Computed values

Within DFT-PBEsol, AlNiRuTi (space group F-43m) is found to have a volume of 13.1 Å³ per atom.
Within DFT (LDA), TiSn$_{2}$Se$_{6}$ (space group R-3) (remark: doubtful: it relaxed to a cell whose proportions differ from the given one's by over 8%) is found to have a volume of 23.2 Å³ per atom.
Within DFT (r2SCAN), SnMgF$_{6}$ (space group C2/m) is found to have a density of 3.754 g/cm³, a mean distance to the nearest neighbour of 1.968 Å, a lattice constant b of 5.571 Å, a lattice constant c of 5.365 Å, a β of the conventional cell of 125.1 ° and a mean distance from the Sn site to its 6 nearest neighbours of 1.967 Å.
Nb$_{6}$Ti$_{2}$Zr (space group Fmmm) was studied in r2SCAN+D3(BJ)-ATM, where its volume equals 18.2 Å³ per atom.
ScBiS2 (space group P1) was studied in PET-MAD-S 1.6 (machine-learned potential) (remark: doubtful), where its shear modulus (Hill average) equals 15.83 GPa, its Young's modulus (Hill average) equals 41.63 GPa, its Poisson's ratio (Hill average) equals 0.315, its longitudinal speed of sound in a polycrystal equals 3.380 km/s, its transverse speed of sound in a polycrystal equals 1.758 km/s and its elastic Debye temperature equals 198.3 K.
MgTiF6 (space group C2/m) was studied in DFT (LDA) (remark: doubtful), where its mean electron effective mass equals 6.89 electron masses.
Within DFT-PBEsol, InPO$_{4}$ (space group I4$_{1}$/amd) is found to have an elastic constant C33 of 396.6 GPa, an elastic constant C44 of 67.78 GPa, a Poisson's ratio (Hill average) of 0.320, a longitudinal speed of sound in a polycrystal of 6.604 km/s, a transverse speed of sound in a polycrystal of 3.398 km/s and an elastic Debye temperature of 508.3 K.
Mg2Ga3AlO8 (space group R3m) (-2.25% biaxial strain in the (0001) plane) was studied in DFT-PBEsol, where its lowest optical phonon at the zone centre (negative if imaginary) equals 117.7 cm⁻¹, its mean lattice thermal conductivity at 300 K equals 20.74 W/(m K), its lattice thermal conductivity across the c axis at 300 K equals 20.90 W/(m K), its lattice thermal conductivity along the c axis at 300 K equals 20.42 W/(m K) and its mean lattice thermal conductivity at 300 K with a single isotope of each element equals 20.95 W/(m K).
CrVMoNbC$_{2}$ (space group P4mm) was studied in MACE-MPA-0 (machine-learned potential), where its shear modulus (Hill average) equals 139.4 GPa, its Young's modulus (Hill average) equals 358.2 GPa, its elastic constant C11 equals 484.1 GPa, its elastic constant C12 equals 249.4 GPa, its elastic constant C13 equals 138.4 GPa and its elastic constant C33 equals 489.3 GPa.
Within DFT (LDA), TlSbF$_{6}$ (space group C2/m) (remark: doubtful: it includes the strain energy of another functional's geometry) is found to have a formation energy of -2.38 eV per atom.
Within hybrid DFT (HSE06), HgMn$_{3}$S$_{2}$Te$_{2}$ (space group P3m1) (remark: not the ground state) is found to have a volume of 28.2 Å³ per atom.
Within r2SCAN+D3(BJ), tetradymite-type Sb$_{2}$SeTe$_{2}$ (under an applied pressure of 4 GPa) is found to have a volume of 28.2 Å³ per atom. Measurements on Sb2SeTe2 (R-3m) at ambient pressure find a volume of 30.32 Å³/atom (302 K, diffraction).